Calculated properties

1. chalcopyrite copper indium diselenide: CHGNet 0.3.0 (machine-learned potential) volume 25.3 Å³ per atom; vs expt.: volume 24.24 Å³/atom (diffraction)
2. AgPS3 (C2/m, no. 12): PET-OMat-S (machine-learned potential) volume 24.9 Å³ per atom; vs expt.: volume 21.13 Å³/atom (diffraction)
3. FePbGeTaO6 (F-43m, no. 216): BLYP (remark: doubtful) volume 13.3 Å³ per atom
4. Sr2Al3InS8 (Pm, no. 6): PET-OMat-S+D3(BJ) (machine-learned potential) volume 23.5 Å³ per atom
5. Sn2Ge2Se2TeS (Pm): r2SCAN+rVV10 volume 26.1 Å³ per atom
6. scandium aluminate (R32, no. 155): SevenNet-l3i5 (machine-learned potential) volume 10.3 Å³ per atom; vs expt.: ScAlO3 (Pnma): volume 9.30 Å³/atom (293 K, diffraction)
7. ScHfCu2 (P4/mmm, no. 123): PBEsol volume 16.5 Å³ per atom
8. HfSSe (P3m1, no. 156): LDA volume 22.2 Å³ per atom
9. Bi2ScFeO6 (R3): LDA volume 12.6 Å³ per atom
10. ScTaPd2Sn2 (R3m, no. 160): MACE-MPA-0 (machine-learned potential) volume 20.8 Å³ per atom
11. Al2Cl5F (I4/mmm, no. 139): SevenNet-l3i5 (machine-learned potential) volume 23.2 Å³ per atom
12. Mg2Cd6Se4Te3S (Cm, no. 8): MACE-MPA-0+D3(BJ) (machine-learned potential) volume 30.1 Å³ per atom
13. TlInGeCl3I3 (R3m, no. 160): PBE volume 36.9 Å³ per atom
14. K4IrO4 (I4/m, no. 87): PBEsol volume 18.1 Å³ per atom
15. Ga2Al2As3P (Fmm2, no. 42): PBEsol volume 22.1 Å³ per atom
16. Bi2InSbS6 (Cm, no. 8): PBE+D3(BJ) volume 23.6 Å³ per atom
17. NbW2S6 (Cm, no. 8): PBE+D3(BJ) volume 17.6 Å³ per atom
18. PdPtCd4MgZn (Fmm2, no. 42): PET-OMAD-S (machine-learned potential) volume 17.2 Å³ per atom
19. aluminum phosphate (I-4, no. 82): PBEsol volume 15.8 Å³ per atom; vs expt.: AlPO4 (P3121): volume 12.86 Å³/atom (diffraction)
20. geikielite (magnesium titanate): LDA volume 10.0 Å³ per atom; vs expt.: volume 10.26 Å³/atom (diffraction)
21. β-Si3N4 (P63/m): PBEsol volume 10.6 Å³ per atom; vs expt.: volume 10.40 Å³/atom (295 K, diffraction)
22. Cd3S2Se (Cm, no. 8): PBE+D3(BJ) volume 26.7 Å³ per atom
23. Ta5NbB4 (P4/m, no. 83): PET-OMat-S (machine-learned potential) volume 12.8 Å³ per atom
24. Na5ClBr4 (I4/mmm, no. 139): PBE volume 26.7 Å³ per atom
25. PdNi (C2/m, no. 12): PBEsol volume 12.6 Å³ per atom
26. cubic zinc selenide: PET-OMat-S (machine-learned potential) volume 23.6 Å³ per atom; vs expt.: volume 22.76 Å³/atom (diffraction)
27. HfPtGe2 (Pmn21, no. 31): SevenNet-l3i5 (machine-learned potential) volume 18.2 Å³ per atom
28. rutile ruthenium dioxide: r2SCAN volume 10.4 Å³ per atom; vs expt.: volume 10.46 Å³/atom (diffraction)
29. TaNbP2 (C2): PET-MAD-S 1.6 (machine-learned potential) volume 15.8 Å³ per atom
30. ZrTiSe4 (P2/m, no. 10): LDA volume 21.9 Å³ per atom; vs expt.: volume 23.13 Å³/atom (diffraction)
31. NbMo2 (P-3m1, no. 164): PET-MAD-S 1.6 (machine-learned potential) volume 16.5 Å³ per atom
32. W4Te3SSe4 (Pm): r2SCAN+rVV10 volume 22.4 Å³ per atom